Computed values

DFT-PBE predicts that Ca1 O2 Zn1 (space group P3m1, No. 156) has an atomic volume of 15 Å³ per atom.
PET-OMat-S (machine-learned potential) predicts that an atomically thin sheet of tantalum disulfide (TaS2) (strained +2% along both in-plane axes) has a frequency of the lowest Γ-point optical mode (negative values denote imaginary frequencies) of 212.4 1/cm.
PET-OMat-S (machine-learned potential) predicts that B1 In1 N2 (space group P3m1, No. 156) has a frequency of the lowest Γ-point optical mode (negative values denote imaginary frequencies) of -105.3 1/cm.
DFT (LDA) gives PbSi7C8 (space group P3m1) a unit-cell parameter a of 3.135 angstrom, a c-axis lattice parameter of 20.69 angstrom, a density of 4.713 g cm⁻³, an average nearest-neighbor distance ⟨d_NN⟩ of 1.888 angstrom, a d_min(Si–first shell) of 1.820 angstrom and a longest Si bond length in the first coordination shell of 1.913 angstrom.
DFT-PBEsol predicts that B1 Si2 Ti6 (space group P-62m, No. 189) (+1.6% (0001) biaxial strain) has an out-of-plane strain ε_⊥ for the (0001) orientation of -1.293 %.
TPSS gives GaAlN2 (space group Pmn21) an atomic volume of 11 Å³ per atom.
SevenNet-l3i5 (machine-learned potential) predicts that Sc5InN6 (space group Cmmm) (+1% biaxial strain in the (100) plane) has an E_strained − E_unstrained of 2.706 meV/atom and a mean in-plane stress σ_∥ (positive = tensile) of 3.590 GPa.
PBE+D3 gives BaSrBi4O12 (space group P2/m) an atomic volume of 18 Å³ per atom.
PET-MAD-S 1.6+D3(BJ) (machine-learned potential) gives S1 Sb2 Te2 (space group P3m1, No. 156) an elastic constant C44 of 21.48 GPa and a Poisson's ratio (Hill) of 0.252.
DFT-PBE predicts that Al2CoNi (space group P4/mmm) (remark: doubtful) has an avg. Fermi velocity v_F of 4.762 10⁵ m/s.
DFT-PBEsol predicts that O6 Ru1 Sr2 Ta1 (space group P4/mmm, No. 123) has a formation energy of -2.6 eV atom⁻¹.
DFT-PBE gives C1 Ge1 Si2 (space group P-4m2, No. 115) a bulk modulus B_0 of 115 GPa.
PBE+U gives Cs2Mn4O9 (space group I-42d) an atomic volume of 17 Å³ per atom.
SCAN predicts that MgBe4Au3 (space group R3) has a calculated band gap of 0.0 eV.
GFN1-xTB (tight binding) gives zincblende gallium phosphide (space group F-43m, No. 216) (-1% uniaxial deformation along [110]) an atomic volume of 22 Å³ per atom. When unstrained GaP (F-43m) is measured, the volume is 20.24 Å³/atom (diffraction).
DFT-PBE predicts that Sc2GaN3 (space group P-3m1) (-2.4% uniaxial strain along [11-20], other dimensions held) has a calculated minimum direct band gap of 1.820 eV.